DFT results

Formula & Space group & Case & experimental value & Method & Remark & Result \\
\hline
trigonal In$_3$Ga$_3$S$_3$TeSe$_2$ & P31m, no. 157 & - & - & HSE06+D3(BJ) & - & calculated band gap 1.15 eV \\
ZrTiW4Mo6 & C2/m & on the lattice of ZrTiV4Mo6 & - & PBEsol & - & density of states within about 0.4 eV of the Fermi level 0.580 states/eV per atom \\
monoclinic sodium magnesium tin telluride Na$_2$MgSnTe$_4$ & P2/m, no. 10 & - & - & r²SCAN & - & formation energy -0.74 eV/atom \\
AuPd2Sn & P4/mmm & - & - & r²SCAN & - & formation energy -0.35 eV/atom \\
trigonal rubidium lithium zinc fluoride RbLiZnF$_6$ & P312, no. 149 & -1.5% uniaxial deformation along [0001] & - & HSE06 & without LO-TO splitting & highest zone-center phonon frequency 472 cm-1 \\
tetragonal rubidium gold carbide RbAuC$_2$ & P4/mmm, no. 123 & cell parameters taken from KAuC$_2$ & - & HSE06 & - & calculated smallest direct gap 3.069 eV \\
cubic strontium metasilicate & Pm$\bar{3}$m, no. 221 & under an applied pressure of 10 GPa & SrSiO3 (C2/c) at ambient pressure: static permittivity = 7 (approximate value) & r²SCAN+D4 & - & static dielectric constant 15.5 \\
trigonal intermetallic V$_2$Fe & P$\bar{3}$m1, no. 164 & under an applied pressure of 2.5 GPa & - & PBEsol+SOC & - & density of states within about 0.2 eV of the Fermi level 0.613 states/eV per atom \\
Y2CSe & P63/mmc & - & - & HSE06 & - & formation energy -1.37 eV/atom \\
GeIBr2 & C2/m & at 6 GPa & - & r²SCAN+D3(BJ) & - & volume 28.4 Å³/atom \\
tetragonal lithium iron fluoride LiFeF$_4$ & I$\bar{4}$, no. 82 & - & - & HSE06 & - & volume 25.0 Å³/atom \\
rhombohedral Al$_5$PBi$_2$Sb$_2$ & R3m, no. 160 & - & - & PET-OMat-S (machine-learned potential) & without LO-TO splitting & highest zone-center phonon frequency 404 cm-1 \\
GeC & P-6m2 & -1% biaxial strain in the (0001) plane & - & TM & - & calculated band gap 0.40 eV \\
ordered In$_{0.2}$Ga$_{0.2}$Al$_{0.6}$Sb & R3m & - & - & r²SCAN & - & density 4.769 g/cm³; mean distance to the nearest neighbour 2.681 Å; lattice constant a 4.414 Å; lattice constant c 54.12 Å; mean distance from the Sb site to its 4 nearest neighbours 2.705 Å \\
tetragonal rubidium gold bromide Rb$_2$AuBr & P4/mmm, no. 123 & - & - & r²SCAN & - & hole mass (harmonic mean over directions) 0.451 m_e \\
Cd2Zn2Se3Te & Pm & +2.25% shear strain between [001] and [010] & - & HSE06 & - & lowest optical phonon at the zone centre (negative if imaginary) 37.83 cm⁻¹ \\
RbOsF6 & R-3 & - & - & HSE06 & - & net magnetic moment 0.38 μB/atom \\
TiNb2Mo5 & I4/mmm & - & - & HSE06 & - & volume 15.9 Å³/atom \\
rhombohedral Mg$_3$CdSTe$_3$ & R3m, no. 160 & - & - & r²SCAN & - & lowest optical phonon at the zone centre (negative if imaginary) 51.05 cm⁻¹; mean electronic relative permittivity 5.261; long-wavelength refractive index (mean over directions) 2.294; birefringence (extraordinary less ordinary index) -0.046 \\
hexagonal hafnium diboride & - & biaxial ε$_∥$ = +1.5%, (10$\bar{1}$0) plane & unstrained HfB2 (P6/mmm): volume = 9.90 Å³/atom (diffraction) & OFR2 & - & volume 10.1 Å³/atom \\
orthorhombic intermetallic Hf$_2$ZrGa$_3$Al$_6$ & Fmmm, no. 69 & biaxial ε$_∥$ = +0.8%, (001) plane & - & r²SCAN & without LO-TO splitting & highest zone-center phonon frequency 328 cm-1 \\
tetragonal strontium nickel arsenide SrNi$_2$As$_2$ & I4/mmm, no. 139 & +3% biaxial strain in (100), no Poisson relaxation & - & PBEsol & - & density of states within about 0.2 eV of the Fermi level 0.613 states/eV per atom; energy relative to the unstrained cell 16.34 meV/atom; mean in-plane stress, positive in tension 4.497 GPa \\
Al2CO & R-3m & - & - & LMBJ & - & hole mass (harmonic mean over directions) 0.693 m_e \\
tetragonal intermetallic Ca$_3$MgSc$_2$Ag$_6$ & I4mm, no. 107 & - & - & PBEsol & - & volume 21.4 Å³/atom \\
CrCu3 & Pm-3m & - & - & SevenNet-l3i5 (machine-learned potential) & not the ground state & bulk modulus 123 GPa \\
cubic intermetallic V$_2$MoCr & Fm$\bar{3}$m, no. 225 & - & - & HSE06 & - & density of states within about 0.2 eV of the Fermi level 0.623 states/eV per atom; mean Fermi velocity 6.804 10⁵ m/s \\
cubic CsKGeCl$_6$ & F$\bar{4}$3m, no. 216 & - & - & r²SCAN+D3(BJ)-ATM & - & static dielectric constant 7.1 \\
monoclinic InAsS & P2$_1$/m, no. 11 & - & - & PET-OMat-S (machine-learned potential) & - & volume 22.8 Å³/atom \\
rhombohedral TaBS & R$\bar{3}$m, no. 166 & cell parameters taken from TaBSe & - & r²SCAN+D3(BJ) & - & lowest optical phonon at the zone centre (negative if imaginary) 106.0 cm⁻¹ \\
tetragonal tantalum cobalt silicide Ta$_8$CoSi$_3$ & P422, no. 89 & - & - & HSE06 & - & lowest optical phonon at the zone centre (negative if imaginary) 94.03 cm⁻¹ \\
L10 TaIr & - & - & - & PBEsol & - & lowest optical phonon at the zone centre (negative if imaginary) 126.3 cm⁻¹ \\
monoclinic rubidium gold silver sulfide Rb$_2$AuAgS$_2$ & C2/m, no. 12 & - & - & mTASK & - & mean electron effective mass 0.54 m_e \\